Computed values

With r²SCAN+U+rVV10, we obtain for BeWCl5 (space group C2/m) an atomic volume of 27 Å^3/atom. With r²SCAN+rVV10, we obtain for vanadium dichloride (space group Pmma, No. 51) an atomic volume of 21 Å^3/atom. With DFT-r2SCAN, we obtain for ordered CrTa0.5Nb0.5O4 (space group Imm2, No. 44) an atomic volume of 11 Å^3/atom. With DFT-HSE06, we obtain for SrAg2SiS4 (space group I-42m) an atomic volume of 22 Å^3/atom. Calculations on Rh2Si2Th (space group I4/mmm, No. 139) with DFT-r2SCAN yield an atomic volume of 17 Å^3/atom. With r²SCAN+U, we obtain for lithium zinc silicate (space group I-4, No. 82) an atomic volume of 10 Å^3/atom. Calculations on CsLi2TlCl4 (space group I422) with DFT-r2SCAN yield an atomic volume of 26 Å^3/atom. Calculations on ordered BaMg0.5Hg0.5O2 (space group P4/mmm, No. 123) with r²SCAN+rVV10 yield an atomic volume of 18 Å^3/atom. Calculations on Be2O4Ti (space group R-3, No. 148) with DFT-r2SCAN yield an atomic volume of 10 Å^3/atom. With r²SCAN+rVV10, we obtain for Br2KTl (space group R-3m, No. 166) an atomic volume of 36 Å^3/atom. With r²SCAN+D4, we obtain for H4IOP (space group Cm, No. 8) an atomic volume of 17 Å^3/atom. Calculations on Cu8K3S8 (space group C2/m, No. 12) with r²SCAN+rVV10 yield an atomic volume of 19 Å^3/atom. With DFT-HSE06, we obtain for ordered Mg0.8Cd0.2Te (space group I-4m2, No. 119) an atomic volume of 34 Å^3/atom. With DFT-PBE, we obtain for B2 CeMg (space group Pm-3m, No. 221) an atomic volume of 29 Å^3/atom. Experimentally, CeMg (Pm-3m) has a volume of 29.61 Å³/atom (diffraction). Calculations on Ba2Cd3Al (space group Cm) with r²SCAN+rVV10 yield an atomic volume of 30 Å^3/atom. Calculations on CrO4Tl3 (space group Imm2, No. 44) with r²SCAN+U yield an atomic volume of 19 Å^3/atom. With DFT-r2SCAN, we obtain for MgIrGa (space group Pnma) an atomic volume of 16 Å^3/atom. With r²SCAN+U, we obtain for NaCoF6 (space group R-3m) an atomic volume of 12 Å^3/atom. With r²SCAN+rVV10, we obtain for AlCl6CsMg (space group P312, No. 149) an atomic volume of 29 Å^3/atom. Calculations on NaTl2SbTe4 (space group I-42m) with r²SCAN+rVV10 yield an atomic volume of 34 Å^3/atom. With DFT-r2SCAN, we obtain for FeH4Mg (space group Cmcm, No. 63) an atomic volume of 7 Å^3/atom. Calculations on Ca3OsO6 (space group P21/c) with DFT-r2SCAN yield an atomic volume of 13 Å^3/atom. With DFT-PBE, we obtain for manganese tetraboride (space group Pnnm, No. 58) an atomic volume of 7 Å^3/atom. In experiments on MnB4 (C2/m), the volume is 7.33 Å³/atom (diffraction). Calculations on silver difluoride (space group Pbca, No. 61) with DFT-PBE yield an atomic volume of 15 Å^3/atom. Experimentally, it has a volume of 13.80 Å³/atom (diffraction).